First-principles data

Q: What does DFT-r2SCAN give for Ca2CuSi2 (C2/m, monoclinic)?
A: The volume is 20.4 Å³ per atom.

Task: estimate the r2SCAN+U result for MnInCrO4 (Imma, orthorhombic).
Answer: formation energy -2.11 eV per atom

Q: What does r2SCAN + spin-orbit coupling give for BeC4O4·4H2O (Cmcm, orthorhombic)?
A: The valence spin splitting is 0.00 meV, the valence spin splitting coefficient α is 0.00 eV Å, the conduction spin splitting is 0.00 meV and the conduction spin splitting coefficient α is 0.00 eV Å.

Task: estimate the DFT-r2SCAN result for Li3RaAs2 (C2/m, monoclinic).
Answer: distance to the next valence band 0.19 eV

Q: What does DFT-r2SCAN give for Ti2WIn (P4/mmm, tetragonal)?
A: The colour CIELAB (L*) is 78, the colour CIELAB (a*) is -3, the colour CIELAB (b*) is 2 and the colour CIELAB (C*) is 3.

Task: estimate the DFT-HSE06 result for tetragonal thulium pyrogermanate (remark: 4f levels left out).
Answer: calculated band gap 5.78 eV

Task: estimate the DFT-r2SCAN result for Nb4Sn2C (Pbam, orthorhombic).
Answer: interband ε2 (3 eV) 16 and interband ε2 (5 eV) 12

Task: estimate the r2SCAN+rVV10 result for Cr2Ta2O11 (R-3m).
Answer: electrons per atom (filled shells, Cr 3d) 3.9, band centre from the valence band top (filled shells, Cr 3d) -3.90 eV, electrons per atom (filled shells, Ta 5d) 2.3, band centre from the valence band top (filled shells, Ta 5d) -3.79 eV, electrons per atom (filled shells, O 2p) 4.7 and band centre from the valence band top (filled shells, O 2p) -2.41 eV

Q: What does DFT-r2SCAN give for AgAu2Al2 (P4/mbm)?
A: The mean Bader basin volume (Ag) is 18.7 Å³, the mean Bader basin volume (Au) is 25.7 Å³ and the mean Bader basin volume (Al) is 7.3 Å³.

Q: What does DFT-r2SCAN give for Na2GdF6 (P321, trigonal)?
A: The energy above hull is 73 meV/atom, the cohesive energy is 4.50 eV/atom and the density is 4.67 g/cm³.

Q: What does DFT-r2SCAN give for NiRh4CuAl2 (P4/mmm, tetragonal)?
A: The interband ε2 (3 eV) is 15 and the interband ε2 (5 eV) is 5.5.

Task: estimate the r2SCAN+rVV10 result for C12H18N2O2 (C2/c, monoclinic).
Answer: mean Bader basin volume (C) 8.8 Å³, mean Bader basin volume (H) 5.8 Å³, mean Bader basin volume (O) 17.0 Å³ and mean Bader basin volume (N) 9.7 Å³

Task: estimate the r2SCAN shifted to the HSE06 gap result for Na3P3O6N3H3·H2O (C2, monoclinic).
Answer: refractive index at 589 nm (at 41° from c) 1.58, refractive index at 589 nm (along b) 1.58 and refractive index at 589 nm (at 27° from a) 1.61

Q: What does DFT-r2SCAN give for Pd8BiSb2 (P-1, triclinic) (remark: metallic, and in good metals electrons carry most of the heat)?
A: The bulk over shear modulus is 4.47, the longitudinal sound speed is 4.04 km/s, the transverse sound speed is 1.68 km/s, the mean sound speed is 1.90 km/s, the Debye temperature is 218 K and the minimum lattice thermal conductivity is 0.61 W/(m K).

Task: estimate the r2SCAN+U result for FeAl2O4 (I41/amd).
Answer: calculated least direct gap slope with log volume 0.93 eV, log moment slope with log volume 0.03 and hydrostatic bulk modulus 206 GPa
When FeAl2O4 (Fd-3m) is measured, the bulk modulus is 210.3 GPa (single crystal, MHz ultrasonics).

Q: What does r2SCAN+rVV10 give for PbSn2Se2S (Fmm2, orthorhombic)?
A: The formation energy is -0.51 eV per atom.

Task: estimate the r2SCAN+rVV10 result for C7H4CoO2S (C2/c).
Answer: electron effective mass 4.70 electron masses

Q: What does DFT-r2SCAN give for Zn4CrSe5 (Cm)?
A: The states at the Fermi level per eV per atom of its element (Zn 3d) is 0.005, the states at the Fermi level per eV per atom of its element (Cr 3d) is 1.61 and the states at the Fermi level per eV per atom of its element (Se 4p) is 0.17.

Task: estimate the DFT-r2SCAN result for scheelite-type europium orthovanadate.
Answer: shear modulus 58.6 GPa, Young's modulus 154 GPa, Poisson ratio 0.31, density 5.99 g/cm³, hydrostatic bulk modulus 138 GPa and universal anisotropy index 0.35
Measurements on it find a bulk modulus of 135 GPa (powder, high-pressure XRD in methanol-ethanol-water).

Q: What does DFT-r2SCAN give for WTc2Se4 (P1)?
A: The mean Bader basin volume (W) is 13.8 Å³, the mean Bader basin volume (Tc) is 13.9 Å³ and the mean Bader basin volume (Se) is 27.3 Å³.

Q: What does DFT-r2SCAN give for Y3MgNi8 (R3m, rhombohedral)?
A: The plasma frequency is 2.79 eV, the rms Fermi velocity is 2.76 ×10⁵ m/s, the resistivity times mean free path is 18.3 ×10⁻¹⁶ Ω m², the lowest plasma frequency is 2.72 eV, the highest plasma frequency is 2.82 eV and the resistivity times mean free path along best axis is 18.2 ×10⁻¹⁶ Ω m².

Q: What does DFT-r2SCAN give for Ti6TaSn (Amm2, orthorhombic)?
A: The formation energy is -0.07 eV per atom.

Task: estimate the r2SCAN+U result for FeV5(PO4)6 (P1, triclinic).
Answer: formation energy -2.46 eV per atom

Q: What does DFT-r2SCAN give for Y2Pt4Ga3Si (P-4m2, tetragonal)?
A: The mean Bader charge (Y) is 1.84 e, the mean Bader charge (Pt) is -1.44 e, the mean Bader charge (Ga) is 0.46 e and the mean Bader charge (Si) is 0.70 e.